We ran HSE06 on BaLaMgRuO6 [I-4] and found that its theoretical band gap is 2.48 eV.
We ran HSEsol on In2SbAs [P-4m2, No. 115] and found that its theoretical band gap is 0.14 eV. In the lab, InAs0.50Sb0.50 (alloy, zinc blende, F-43m) shows a band gap of 0.11 eV (film, 5 K, magneto-infrared transmission).
We ran DD-r²SCANH with spin-orbit coupling on Be4TeO7 [F-43m, No. 216] and found that its theoretical band gap is 5.41 eV.
When Ba3Sc4O9 [R-3m, No. 166] is calculated with PBE0, the theoretical band gap is 5.71 eV.
We ran HSE06 on AgScSe2 [P-3m1, No. 164] and found that its theoretical band gap is 1.53 eV.
When KSnO2 [P21/c, No. 14] is calculated with HSE06, the theoretical band gap is 3.44 eV.
We ran HSE06 on MoSeS [P-3m1, No. 164] and found that its theoretical band gap is 1.29 eV. Experimentally, MoSeS (P3m1) has an optical gap of 1.78 eV (film, 1 layer, 0 K, photoluminescence of the neutral exciton).
When BiRuTe [P21/c, No. 14] is calculated with HSE06, the theoretical band gap is 0.82 eV.
We ran HSE06 on stannite-type CuZn2GaS4 and found that its theoretical band gap is 2.64 eV.
We ran HSE06 on CaSiTeO6 [P312, No. 149] and found that its theoretical band gap is 5.64 eV.
When Lu3Au3Bi4 [I-43d, No. 220] is calculated with HSE06, the theoretical band gap is 0.51 eV.
When ScVO4 [Cmcm, No. 63] is calculated with r2SCAN, the theoretical band gap is 3.44 eV. When ScVO4 (I41/amd) is measured, the optical gap is 3.49 eV (77 K, lowest band of the luminescence excitation spectrum).
We ran G0W0 with spin-orbit coupling on zinc-blende AlSb and found that its theoretical band gap is 1.82 eV. Experimentally, AlSb (F-43m) has a band gap of 1.58 eV (indirect).
We ran GW (G0W0 from r²SCAN) on CaSc2O4 [Pnma] and found that its theoretical band gap is 6.10 eV.
We ran DD-r²SCANH on γ-MgH2 [Pbcn] and found that its theoretical band gap is 6.01 eV.
When Cs2S5 [P212121, No. 19] is calculated with DD-RSH-CAM with spin-orbit coupling, the theoretical band gap is 3.81 eV.
When hexagonal YGaO3 [P63cm, No. 185] is calculated with HSE06, the theoretical band gap is 4.74 eV.
We ran TASK on Cs3Au3As2 [R-3m, No. 166] and found that its theoretical band gap is 2.21 eV.
We ran HSE06 on MgHgTe2 [R3m, No. 160] and found that its theoretical band gap is 0.98 eV.
We ran DD-r²SCANH with spin-orbit coupling on Rb2AgNbSe4 [Fddd, No. 70] and found that its theoretical band gap is 3.38 eV.
We ran HSE06 on Zn2GeSiN4 [P21, No. 4] and found that its theoretical band gap is 4.16 eV.
When AgV3O8 [P21/m] is calculated with HSE06, the theoretical band gap is 2.07 eV.
When HgCd4S5 [R3m, No. 160] is calculated with r2SCAN, the theoretical band gap is 0.94 eV.
When Tb2Te3 [Fddd, No. 70] is calculated with HSE06 (remark: 4f levels left out), the theoretical band gap is 1.18 eV.
We ran HSE06 on Cu2ZnSiSe3S [Cm, No. 8] and found that its theoretical band gap is 1.78 eV.
We ran HSE06+D3 on GaAsSe3 [Cmc21, No. 36] and found that its theoretical band gap is 0.83 eV.
We ran r2SCAN on In4C3 [R-3m, No. 166] and found that its theoretical band gap is 0.00 eV.
When CsBa2Bi2O7 [I4/mmm, No. 139] is calculated with r2SCAN, the theoretical band gap is 0.00 eV.
We ran DD-r²SCANH with spin-orbit coupling on MgCdSe2 [Pna21] and found that its theoretical band gap is 3.14 eV.
When Ba2Ag2Te3 [C2/m] is calculated with HSE06, the theoretical band gap is 1.92 eV.
We ran evGW0 on CaAl2P2 [P63/mmc, No. 194] and found that its theoretical band gap is 1.35 eV.
When CdZn3Te4 [P-43m, No. 215] is calculated with HSE06, the theoretical band gap is 1.91 eV.